Computed values

Within PBEsol, GeSi2O6 (C2, #5) is found to have a V/N of 13.0 Å^3/atom. Within SCAN, V2GeO (Cmmm) is found to have a density of electronic states g(E) within roughly 0.2 eV on either side of the Fermi level of 0.586 states/eV per atom and a mean Fermi velocity ⟨vF⟩ of 3.377 10⁵ m/s. Within PET-OMat-S+D3(BJ) (machine-learned potential), CdPbSSe (R3m, #160) is found to have a lowest optical phonon frequency at Γ (imaginary shown as negative) of 14.29 cm⁻¹. SrCaF4 (P4/mmm, #123) was studied in PBEsol, where its a-axis length equals 3.950 Å, its c lattice constant equals 5.624 Å, its calculated density equals 3.855 g cm⁻³ and its mean nearest-neighbour distance equals 2.399 Å. Within PET-OMat-S (machine-learned potential), bcc Tl is found to have a longitudinal acoustic velocity (polycrystalline average) of 1.695 km/s, a polycrystalline transverse sound velocity of 0.576 km/s and a Debye temperature from elastic constants of 61.82 K. As measured, Tl (P63/mmc) has a transverse speed of sound of 480 m/s. As measured, Tl (hcp, P63/mmc) has a longitudinal speed of sound of 1.63 km/s. As measured, Tl (phase not stated) has a Debye temperature of 96 K (100 to 300 K, calorimetric, chosen to fit specific heat at 100-300 K). In4Al2As5Sb (P1, #1) was studied in r²SCAN, where its longest Sb–X distance (X = first-shell neighbor) equals 2.753 Å. Hf5C4N (R-3m) was studied in revTPSS (remark: doubtful: it includes the strain energy of another functional's geometry), where its enthalpy of formation equals -1.32 eV/atom. cubic perovskite PbSnO3 (Pm-3m) (at 4 GPa, started as Pm-3m) was studied in PBE, where its V/N equals 13.6 Å^3/atom. In the lab, PbSnO3 (Fd-3m) at ambient pressure shows a volume of 15.39 Å³/atom (diffraction). Within LDA, α-Zn3P2 (P4_2/nmc, #137) (+2% biaxial strain in the (100) plane) is found to have a theoretical band gap Eg of 0.18 eV. Experiment gives unstrained Zn3P2 (tetragonal, P42/nmc) a band gap of 1.5 eV (direct). Within PBE, Ta2Se8I (I422) (+1.6% biaxial strain in the (001) plane) is found to have a V/N of 29.0 Å^3/atom. PtNiSi2 (Pmn21) (-1.6% biaxial strain in the (100) plane) was studied in PBE, where its longest Pt–X distance (X = first-shell neighbor) equals 2.823 Å and its perpendicular strain ε⊥ along the (100) normal equals 1.999 %. defect chalcopyrite CdAl2Te4 (+3% biaxial strain in the (001) plane) was studied in LDA, where its a-axis length equals 6.223 Å, its c lattice constant equals 11.28 Å, its calculated density equals 5.145 g cm⁻³, its mean nearest-neighbour distance equals 2.643 Å, its min. Al–1NN distance equals 2.618 Å and its longest Al–X distance (X = first-shell neighbor) equals 2.621 Å. Experimentally, unstrained CdAl2Te4 (defect chalcopyrite (uncertain), I-4) has a = 6.011, c = 12.21 Å (298 K) and a density of 5.1 g/cm³. BiVS4 (P-6m2, #187) was studied in LDA, where its magnetic moment per atom equals 0.10 μB per atom. Ga5AlN6 (P31m, #157) (+1% uniaxial strain along [11-20]) was studied in PBE, where its a-axis length equals 5.548 Å, its c lattice constant equals 5.203 Å, its calculated density equals 5.468 g cm⁻³, its mean nearest-neighbour distance equals 1.943 Å, its min. Al–1NN distance equals 1.907 Å and its longest Al–X distance (X = first-shell neighbor) equals 1.912 Å. Within PBEsol, Cu (Fm-3m) is found to have a C44 of 91.69 GPa, a Poisson's ratio (Hill) of 0.342, a longitudinal acoustic velocity (polycrystalline average) of 5.142 km/s, a polycrystalline transverse sound velocity of 2.519 km/s and a Debye temperature from elastic constants of 373.9 K. In experiments on it, the C44 is 75.4 GPa (single crystal, 298 K, adiabatic), the Poisson's ratio is 0.35 (298 K), the longitudinal speed of sound is 4759 m/s (fcc, bulk waves), the transverse speed of sound is 2.26 km/s (293 K, isotropic solid) and the Debye temperature is 315 K (fcc, mean value). Within PBE+D3(BJ), P-AuBr (+1.6% biaxial strain in the (001) plane) (remark: without LO-TO splitting) is found to have a highest optical phonon frequency at Γ of 241 cm⁻¹. Within WC, Zr2Al (I4/mcm, #140) (+1% biaxial strain in the (001) plane, other dimensions held) is found to have a density of electronic states g(E) within roughly 0.2 eV on either side of the Fermi level of 1.167 states/eV per atom. Within PBEsol, BaFe2PAs (I4mm, #107) (-3% biaxial strain in the (110) plane) is found to have a V/N of 17.2 Å^3/atom. TaMoSe4 (P-6m2, #187) was studied in r2SCAN+D3(BJ), where its enthalpy of formation equals -0.83 eV/atom. Ba2ZrTiO6 (P4/mmm, #123) (+3% biaxial strain in the (110) plane) was studied in PBE, where its effective mass of electrons equals 0.70 m_0. ferroelectric LiTaO3 (R3c) (started as R3c) was studied in PBE, where its V/N equals 10.8 Å^3/atom. In experiments on LiTaO3 (R3c), the volume is 10.56 Å³/atom (diffraction). Within r²SCAN, LiMnPO4 (Pnma) (-3% uniaxial strain along [001]) (remark: not the ground state) is found to have a largest on-site spin moment of 4.571 μ_B. Experimentally, unstrained LiMnPO4 (olivine, Pnma) has an ordered moment of 4.29 μB (for Mn). GaB3Sb4 (Amm2, #38) was studied in rev-vdW-DF2, where its V/N equals 21.4 Å^3/atom. Within MACE-MPA-0+D3(BJ) (machine-learned potential), wurtzite LiCl is found to have a lowest optical phonon frequency at Γ (imaginary shown as negative) of 63.78 cm⁻¹. Within PBEsol, Nb6RhPt (P4/mmm, #123) is found to have a density of electronic states g(E) within roughly 0.2 eV on either side of the Fermi level of 0.972 states/eV per atom. ZrNbN2 (P-6m2, #187) (+1.5% biaxial strain in the (0001) plane) was studied in PBE, where its a-axis length equals 3.116 Å, its c lattice constant equals 5.528 Å, its calculated density equals 7.577 g cm⁻³, its mean nearest-neighbour distance equals 2.252 Å, its min. Nb–1NN distance equals 2.235 Å and its longest Nb–X distance (X = first-shell neighbor) equals 2.235 Å. CuCNTe (R3m) was studied in PBEsol, where its C13 equals 24.88 GPa, its C33 equals 157.6 GPa, its C44 equals 7.47 GPa, its Poisson's ratio (Hill) equals 0.350, its longitudinal acoustic velocity (polycrystalline average) equals 3.939 km/s and its polycrystalline transverse sound velocity equals 1.892 km/s. CoNiAl (Cm, #8) (-1% biaxial strain in the (001) plane) was studied in LDA, where its magnetic moment per atom equals 0.09 μB per atom. HgZnS2 (R3m, #160) (-1.6% biaxial strain in the (11-20) plane) was studied in CHGNet 0.3.0 (machine-learned potential), where its V/N equals 23.2 Å^3/atom. BaSrNb2O6 (P4/mmm) was studied in PBEsol, where its density of electronic states g(E) within roughly 0.2 eV on either side of the Fermi level equals 0.242 states/eV per atom. Within PBE+D3(BJ), InS (C2/m, #12) (+3% biaxial strain in the (010) plane) (remark: without LO-TO splitting) is found to have a highest optical phonon frequency at Γ of 273 cm⁻¹. As measured, unstrained InS (Pnnm) has a highest zone-centre phonon of 317.6 cm⁻¹ (single crystal, 300 K, Raman scattering). GaAl2Sb3 (P3m1, #156) (+2.4% uniaxial strain along [0001], other dimensions held) was studied in PET-OMAD-S (machine-learned potential), where its lowest optical phonon frequency at Γ (imaginary shown as negative) equals 44.99 cm⁻¹.